According to r2SCAN, cubic intermetallic SrRh2 in Fd-3m, #227 (remark: without LO-TO splitting) has a highest phonon wavenumber at q = 0 (without LO–TO splitting) of 216 cm^-1.
According to r²SCAN+rVV10 and r²SCAN, MgZnSe2 in Pnma has an average LO phonon energy of 33 meV.
At the r²SCAN+rVV10 level, rhombohedral MgGa2Se2S2 in R-3m, #166 shows a 1D u_rms(Mg) at 0 K of 0.060 Å, a 1D u_rms(Ga) at 0 K of 0.044 Å, a 1D u_rms(Se) at 0 K of 0.042 Å and a 1D u_rms(S) at 0 K of 0.053 Å.
At the r²SCAN + SOC level, Ba2PtO3 in Immm (remark: The undoped crystal's own electrons and holes change the coefficient by 10 μV/K or more up to 10¹⁸ per cm³ at 300 K, up to 10²⁰ at 600 K and up to 10²⁰ at 900 K, and the second set's often at heavier doping and lower temperature too. Those values, of which some even have their sign reversed, hang on the gap, and on giving electrons and holes the same relaxation time. r2SCAN usually makes a gap too narrow. HSE06 gives these bands a gap of 1.71 eV) shows an undoped thermopower at room temperature with ∇T along c of -716 uV/K, an undoped thermopower at 600 K with ∇T along c of -414 uV/K and an undoped thermopower at 900 K with ∇T along c of -295 uV/K.
At the r2SCAN level, beta-Cu2V2O7 in C2/c shows a V–O nearest-neighbor distance of 1.65 Å and a Cu–O nearest-neighbor distance of 1.90 Å.
At the r2SCAN level, tetragonal BeAl2SiN4 in I-42m, #121 shows a 1D u_rms(Be) at 0 K of 0.061 Å, a 1D u_rms(Al) at 0 K of 0.041 Å, a 1D u_rms(Si) at 0 K of 0.038 Å and a 1D u_rms(N) at 0 K of 0.047 Å.
According to r2SCAN, ilmenite CdTiO3 in R-3, #148 has a ΔEf of -2.5 eV per atom. Measurements on it find a formation enthalpy of -1231 kJ/mol, or -2.551 eV/atom (298 K, Barin's thermochemical tables).
According to r²SCAN + SOC, orthorhombic ordered Mg0.5Hg0.5Te in Pmn21, #31 (remark: The undoped crystal's own electrons and holes change the coefficient by 10 μV/K or more up to 10¹⁸ per cm³ at 900 K, and the second set's often at heavier doping and lower temperature too. Those values hang on the gap, and on giving electrons and holes the same relaxation time. r2SCAN usually makes a gap too narrow. HSE06 gives these bands a gap of 1.14 eV) has an intrinsic conductivity normalised by the relaxation time τ at 600 K of 0.00099 ×10¹⁸ per Ω m s and an intrinsic conductivity normalised by the relaxation time τ at 900 K of 0.027 ×10¹⁸ per Ω m s.
At the r²SCAN and HSE06 level, orthorhombic KCu(CO3)F in Pmc21, #26 shows an elastic modulus c11 of 112 GPa, an elastic modulus c12 of 44.1 GPa, an elastic modulus c13 of 44.1 GPa, an elastic modulus c22 of 70.3 GPa, an elastic modulus c23 of 41.3 GPa and an elastic modulus c33 of 113 GPa.
According to r2SCAN, TbCo2B2 in I4/mmm has a maximum phonon wavenumber of 640 cm^-1, an average phonon wavenumber of 344 cm^-1, a Debye temperature θD from the average phonon frequency of 659 K, a largest gap in the phonon spectrum of 95 cm^-1, a zero-point vibrational energy of 63.9 meV/atom and a cv at 298 K of 0.324 kJ/(kg K).
At the r²SCAN+rVV10 level, KGdS2 in R-3m (at 300 K) shows a frequency ω at which the normalized cumulative κL of 100 nm grains reaches 50% of 75 cm^-1 and a frequency ω at which the normalized cumulative κL of 100 nm grains reaches 90% of 136 cm^-1.
According to HSE06, monoclinic CuS3O9 in Cc, #9 has an optical permittivity ε_opt of 2.59, an optical index n of 1.61, an optical birefringence of 0.081, a normal-incidence reflectivity from ε∞ of 0.055 and an electronic polarisability of 14.7 Å³ per formula unit.